Calculated properties

formula	space group	case	functional	remark	result	experiment
bcc Fe	-	-	MEAM (force field)	-	polycrystalline shear modulus in the Voigt-Reuss-Hill approximation 86.81 GPa; E_Hill 223.2 GPa; single-crystal elastic constant C11 243.2 GPa; single-crystal elastic constant C12 138.6 GPa; single-crystal elastic constant C44 121.9 GPa; Poisson's ratio ν_H in the Hill approximation 0.285	shear modulus 81.6 GPa (293 K), Young's modulus 200 GPa (bcc, average), C11 237 GPa (α, single crystal), C12 146.5 GPa (bcc), C44 116 GPa (α (ferrite), single crystal), Poisson's ratio 0.28 (welded)
BiSbO4	Cmmm	+2.4% uniaxial strain along [001]	CHGNet 0.3.0 (machine-learned potential)	-	average volume per atom 14.8 Å3/atom	unstrained BiSbO4 (C2/c): volume 12.86 Å³/atom (293 K, diffraction)
GaAl₃AsSb₃	Cm	+1% biaxial strain in the (100) plane	GLLB-SC	-	m_h* (harmonic average over directions) 0.173 mₑ	-
epsilon-FeSi-type NiSi	-	-	LAK	doubtful: it includes the strain energy of another functional's geometry	total-energy difference E − E_Pnma 67.72 meV atom⁻¹	-
Nd₂Co₃B₂C₄	Cmmm	-	PBE	-	E_form -0.08 eV per atom	-
SnSeTe	P3m1	-2.25% uniaxial strain along [1-100]	LDA (VWN)	-	electronic density of states near the Fermi level (within about 0.2 eV) 0.529 states/eV per atom; ⟨v_F⟩ 6.778 10⁵ m/s	-
AlB₂N₃	Fmm2	-	rev-vdW-DF2	-	average volume per atom 10.9 Å3/atom	-
ordered Sn₀.₅Ge₀.₅O₂	P-42₁m	-	PBE+U	-	conduction-band effective mass 0.18 mₑ	-
CuVOF₄	P2₁/c	-	r2SCAN	-	max. atomic spin moment m_s 0.890 Bohr magnetons	-
Ag₅NiSn₂	Pmmn	-0.8% biaxial strain in the (100) plane	PBEsol	-	average volume per atom 17.0 Å3/atom	-
Hf2TiSe4Te2	P3m1	+2.4% biaxial strain in the (0001) plane, other dimensions held	r2SCAN+D3(BJ)	-	⟨d_NN⟩ 2.692 Å; smallest first-neighbour distance of titanium 2.572 Å; longest center-to-vertex distance in the Ti coordination polyhedron 2.827 Å	-
HfZr₂CN₂	C2	C2 order with 56% unlike pairs	PET-OMAD-S (machine-learned potential)	-	polycrystalline shear modulus in the Voigt-Reuss-Hill approximation 150.5 GPa; E_Hill 372.2 GPa; highest Γ-point phonon frequency of the simulation cell 626.3 cm^-1; energy difference ΔE with respect to the Imm2 ordered configuration -1.606 meV atom⁻¹	-
Be₃Zn₃SSe₅	P3m1	-	RPBE	-	m_h* (harmonic average over directions) 0.441 mₑ	-
CdSc2PbO6	P-6m2	-	MACE-MPA-0 (machine-learned potential)	-	single-crystal elastic constant C11 158.3 GPa; single-crystal elastic constant C12 189.2 GPa; single-crystal elastic constant C13 83.57 GPa; single-crystal elastic constant C33 110.9 GPa; single-crystal elastic constant C44 34.31 GPa	-
WMoSe₂Te₂	P-6m2	-	PBE	doubtful	m_h* (harmonic average over directions) 0.939 mₑ	-
ordered In₀.₅Ga₀.₅N	P-4m2	-	HSE06@PBE	-	calculated minimum direct energy gap 1.347 eV	In0.5Ga0.5N (alloy, wurtzite, P63mc): band gap 1.75 eV (film, 295 K, optical absorption)
wurtzite BeS	-	-	PET-MAD-S 1.6 (machine-learned potential)	-	B_0 96 GPa	BeS (F-43m): bulk modulus 105 GPa
Sc2AlN3	Immm	-3% biaxial strain in the (001) plane	r2SCAN+rVV10	-	calculated minimum direct energy gap 1.814 eV	-
Ba₂HfO₄	I4/mmm	-	HSE06	-	calculated minimum direct energy gap 5.059 eV	-
MnP-type RhSi	-	-	PBE	-	calculated density 7.817 g/cm³; ⟨d_NN⟩ 2.428 Å; length of lattice vector a 5.583 Å; b lattice parameter 3.105 Å; cell length c 6.420 Å; average of the 6 shortest interatomic distances from the Rh site 2.469 Å	density 8.071 g/cm³ (MnP type, X-ray density), a = 5.553 Å (powder, on the paper's own axes)
ordered Mg₀.₈Hg₀.₂O	R-3m	-	r2SCAN	-	calculated band-gap energy 1.57 eV	-
monoclinic InNbO₄	-	+3.6% shear strain between [001] and [010]	PBE	-	strain energy 3.298 meV atom⁻¹; stress in shear 2.338 GPa	-
Ni₅Te₈	P-3m1	+0.8% biaxial strain in the (11-20) plane	PET-OMat-S (machine-learned potential)	-	strain energy 0.853 meV atom⁻¹; mean in-plane stress σ_∥ (positive = tensile) 0.782 GPa	-
NbWMo₂	Fm-3m	-	rSCAN	-	average volume per atom 16.1 Å3/atom	-